Calculated properties

Experimentally, unstrained ScLaO3 (Pnma) has a band gap of 6.0 eV (onset of optical conductivity). According to GGA-PBE, ScLaO₃ (space group P3m1) (with the lattice vectors of LaLuO₃) has a computed band gap of 3.0 eV.
According to GGA-PBEsol, Sn₂CGe (space group Pmn2₁) (at 3 GPa) has a longest distance from Ge to its first shell of neighbours of 2.599 Å and a change in volume of -3.519 %.
According to HSE03, Cd₄PTe₂Br (space group Pmm2) has a computed smallest direct gap of 0.882 eV.
At the r²SCAN level, a sheet of CdSeMoO6 (-3% biaxial strain in its plane) shows an electron affinity of 5.1 eV.
According to PET-OMat-S (machine-learned potential), SnGeSi₄O₁₂ (space group C2) (+2% isotropic strain within the (001) plane) has an energy relative to the unstrained cell of 3.276 meV/atom and a mean in-plane stress, positive in tension of 1.799 GPa.
According to GGA-PBE, In₅NP₃As (space group P1) (ordered, space group P1) has an energy relative to the Cm order of -0.769 meV/atom.
According to GGA-PBE, AlPdYO₄ (space group I4mm) has a volume of 13 Å³ per atom.
According to PET-OMat-S (machine-learned potential), In₈Ag₃Ni (space group C2) (remark: without LO-TO splitting) has a highest zone-center phonon of 159 cm⁻¹.
At the GGA-PBE level, HfZrGe2 (space group P4/mmm) shows a lowest optical phonon at the zone centre (negative if imaginary) of 81.51 cm⁻¹.
According to PET-OMat-S (machine-learned potential), Ni₃PdPt₂Fe₂ (space group Pmm2) ([001] axis strained uniaxially by -1.5%) has an energy relative to the unstrained cell of 1.354 meV/atom and a uniaxial stress, positive in tension of -2.143 GPa.
At the GGA-PBE level, Ni₈GeSi₇ (space group Pm) (+4.5% axial strain along [100] at fixed cross-section) shows a mean distance to the nearest neighbour of 2.329 Å, a shortest distance from Si to its first shell of neighbours of 2.312 Å and a longest distance from Si to its first shell of neighbours of 2.797 Å.
According to PW91, Mn₅C₂ (space group C2/c) (+3% isotropic strain within the (001) plane) has a density of states within about 0.4 eV of the Fermi level of 1.141 states/eV per atom.
According to GGA-PBE, Al₆Pt₃Co (space group P3m1) has a formation energy of -0.8 eV per atom.
At the GGA-PBE level, VO₂ (space group I4₁/a) (with the lattice vectors of NbO₂) (remark: doubtful) shows a largest spin moment on one atom of 0.808 μB.
At the r²SCAN level, WNiO₄ (space group P2/c) shows an electron effective mass of 1.02 electron masses.
According to GGA-PBE, MgNi (space group Pm-3m) has a computed band gap of 0.0 eV.
According to GGA-PBE, SnMg₂SiO₆ (space group R3) ([0001] axis strained uniaxially by +3.6%) has a volume of 11 Å³ per atom.
According to PET-MAD-S 1.6 (machine-learned potential), ZnAgYP₂ (space group P3m1) has a lowest optical phonon at the zone centre (negative if imaginary) of 75.08 cm⁻¹.
According to GGA-PBE, NiGe (space group P6₃/mmc) has a density of states within about 0.2 eV of the Fermi level of 0.473 states/eV per atom and a mean Fermi velocity of 7.102 10⁵ m/s.
According to GGA-PBEsol, Ga₂AlInAsBi₃ (space group Cm) ([010] axis strained uniaxially by +2%) has an energy relative to the unstrained cell of 1.852 meV/atom and a uniaxial stress, positive in tension of 0.995 GPa.
According to r²SCAN, HfGeO₄ (space group P-4m2) has a formation energy of -2.5 eV per atom.
According to r²SCAN, In₂Ca₂O₅ (space group Ima2) (+1% isotropic strain within the (001) plane) has an electron effective mass of 0.34 electron masses.
At the GGA-PBEsol level, Ga3AlAs4 (space group Pmm2) (-1% biaxial strain in the (100) plane) (remark: without LO-TO splitting) shows a highest zone-center phonon of 368 cm⁻¹.
According to r²SCAN, Zr₂PbCaO₆ (space group Pmm2) has a computed smallest direct gap of 3.757 eV.
Experimentally, Te (P3121) has a bulk modulus of 23.02 GPa (hexagonal). According to LDA, trigonal Te (space group P3₁21) has a bulk modulus of 44 GPa.
At the PET-OMAD-S (machine-learned potential) level, Mo₂WN₃ (space group Cmc2₁) (+1.5% isotropic strain within the (001) plane) shows an energy relative to the unstrained cell of 7.960 meV/atom and a mean in-plane stress, positive in tension of 8.511 GPa.
At the GGA-PBEsol level, CuIrGe₂ (space group Pnnm) shows a volume of 16 Å³ per atom.
According to GGA-PBE, InGa2N3 (space group Cm) has a computed band gap of 0.8 eV.
According to GGA-PBEsol, zinc-blende FeN has a density of states within about 0.2 eV of the Fermi level of 0.627 states/eV per atom and a mean Fermi velocity of 3.787 10⁵ m/s.
Experimentally, unstrained TiO2 (anatase, I41/amd) has a band gap of 3.2 eV (bulk value). At the GW (G0W0 from LDA) level, TiO₂ (space group P4₂/nmc) (with the lattice vectors of HfO₂) shows a computed band gap of 2.9 eV.
At the PET-OMat-S (machine-learned potential) level, Ba₃C (space group P6₃/mcm) (remark: doubtful: it includes the strain energy of another functional's geometry) shows a formation energy of 0.4 eV per atom.
At the PET-OMat-S (machine-learned potential) level, Ti₂W₂Si₃Ge (space group Pmm2) shows a volume of 15 Å³ per atom.